Simulation summary

compound	space group	system	method	remark	workfunction [eV]	observed
TiTaC	-	(11-20)-cut slab, approximately 9 Å thick, with Al on the outermost Ta sites	PBEsol	-	3.86	-
D019 NbCo3	-	(0001) surface plane, 8.3 Å thick film	PBE	-	4.97	-
MnP-type PtSi	-	(010) surface plane, 3.6 Å thick film	AM05	-	5.05	PtSi (Pnma): work function = 4.97 eV
ordered NiGe0.5Si0.5	#31	(100) surface plane, 8.5 Å thick film	PBE	-	4.65	-
orthorhombic NiGe	Pnma	(010) surface, 8.7 Å film	PBE	-	4.63	-
CoPtSi2	P21	(001) surface, 9.6 Å film	PBEsol	-	5.12	-
Ag	-	(001) surface plane, 12.0 Å thick film	PBE	-	4.01	work function = 4.64 eV (fcc, single crystal, (001) face)
InTe	-	indium-site mercury (Hg_In) in a sheet, 1-in-18 replacement	PBE	doubtful	4.92	-
SrAlGe	#187	(11-20) surface plane, 6.4 Å thick film	r2SCAN+SOC	doubtful	3.52	-
CoAgCu2	#187	(11-20) surface plane, 5.2 Å thick film	PBEsol	-	4.43	-
HgSb4	#14	(001) surface plane, 19.1 Å thick film	SCAN	doubtful	4.59	-
Pd3In	-	(100)-cut slab, t_film ≈ 8 Å, surface ∥ parent {110}_tet	PBEsol	-	4.75	-
Ta2PdS6	#12	isolated sheet, 1L	PBEsol	-	5.55	-
bcc In	-	(110) surface plane, 5.4 Å thick film	optB88-vdW	-	4.20	In (I4/mmm): work function = 4.12 eV
NaBi3	#194	(0001) surface plane, 5.6 Å thick film	PBE+D3(BJ)	-	3.58	-
CsCl-type FeRh	-	(110) surface plane, 6.3 Å thick film	r2SCAN	-	4.83	-
3R-NbS2	#160	isolated sheet, 3L	r2SCAN	doubtful: the result may have an error that comes from the set-up or the analysis	6.24	-
ScOs2	#194	(10-10) surface plane, 13.4 Å thick film	r2SCAN	-	3.63	-
TaS2	-	isolated sheet	r2SCAN	-	5.16	-
Zr2Ti2NbN5	#12	(100) surface plane, 13.4 Å thick film	PBEsol	-	3.74	-
GaAl5As6	C2/m	(100) surface, 6.7 Å film	PBE	-	4.53	-
rammelsbergite (NiAs2)	#58	(100) surface plane, 9.3 Å thick film	r2SCAN	-	4.85	-
PtNiGeSi	#26	(010) surface plane, 5.9 Å thick film	PBEsol	-	4.80	-
CoAl2	P-3m1	(11-20) surface, 6.9 Å film	PBEsol	-	4.17	-